We ran PET-OMat-S (machine-learned potential) on Na2SrSeS (space group P3m1) (3 + 3 superlattice) and found that its heat of formation is -1.47 eV per atom. We ran SevenNet-l3i5 (machine-learned potential) on orthorhombic Sc2SiSe (space group Cmcm) and found that its heat of formation is -1.23 eV per atom. When an ultrathin sheet of SrH2S2 is calculated with LDA, the heat of formation is -0.99 eV per atom. We ran r²SCAN on D019 Ti3Sn (space group P63/mmc) and found that its heat of formation is -0.33 eV per atom. When tetragonal Zr2Co (space group I4/mmm) is calculated with SOGGA (remark: doubtful: it includes the strain energy of another functional's geometry), the heat of formation is -0.15 eV per atom. In experiments on Zr2Co (I4/mcm), the formation enthalpy is -79.3 kJ/mol, or -0.274 eV per atom (by direct synthesis calorimetry). We ran MS-B86bl on orthorhombic Ti3Te (space group Cmcm) (remark: doubtful: it includes the strain energy of another functional's geometry) and found that its heat of formation is -0.36 eV per atom. We ran RPA@r2SCAN on Hf2InC (space group R-3m) and found that its heat of formation is -0.74 eV per atom. We ran PBEsol on Pt2Co3Cu3 (space group R-3m) (1 + 1 superlattice) and found that its heat of formation is 0.02 eV per atom. When orthorhombic YSi3 (space group Cmcm) is calculated with N12, the heat of formation is -0.51 eV per atom. When tetragonal ZrRu2Ge2 (space group I4/mmm) is calculated with PET-OMAD-S (machine-learned potential), the heat of formation is -0.47 eV per atom. When Cu10InPb (space group Pmmm) is calculated with r²SCAN, the heat of formation is 0.11 eV per atom. When trigonal Y2CuAgO4 (space group P-3m1) ((2,2) superlattice) is calculated with LDA (remark: doubtful: it includes the strain energy of another functional's geometry), the heat of formation is -2.57 eV per atom. When rhombohedral Ca4CdSnPb (space group R3m) ((1,1) superlattice) is calculated with r²SCAN, the heat of formation is -0.64 eV per atom. When tetragonal gadolinium vanadate (space group I41/amd) is calculated with r²SCAN, the heat of formation is -3.29 eV per atom. When monoclinic ordered Hf0.5Zr0.5Ge (space group P21/m) ((4,4) superlattice) is calculated with PBEsol, the heat of formation is -0.82 eV per atom. When monoclinic ordered ZrSi0.5Ge0.5 (space group P21/c) ((2,2) superlattice) is calculated with PBEsol, the heat of formation is -0.96 eV per atom. We ran PBEsol on orthorhombic TaNbB3 (space group Amm2) ((1,1) superlattice) and found that its heat of formation is -0.82 eV per atom. When hexagonal Sr3Pb3N2Bi2 (space group P-6m2) ((1,1) superlattice) is calculated with r²SCAN, the heat of formation is -0.47 eV per atom. We ran r²SCAN on monoclinic Ti4CrWAl2Ga2 (space group Pm) ((4,4) superlattice) and found that its heat of formation is -0.29 eV per atom. We ran r2SCAN+SOC on trigonal YLu (space group P-3m1) ((2,2) superlattice) and found that its heat of formation is 0.01 eV per atom. When tetragonal FePtNi2 (space group I-4m2) is calculated with PBEsol, the heat of formation is -0.14 eV per atom. We ran PET-OMat-S (machine-learned potential) on MnCo2Al4 (space group P4/mmm) (remark: not the ground state) and found that its heat of formation is -0.44 eV per atom. We ran PBEsol on rhombohedral Zr2B (space group R-3m) and found that its heat of formation is -0.52 eV per atom. We ran r²SCAN on Hf3Zr3Ge2N (space group P-31m) (2 + 2 superlattice) and found that its heat of formation is -0.55 eV per atom.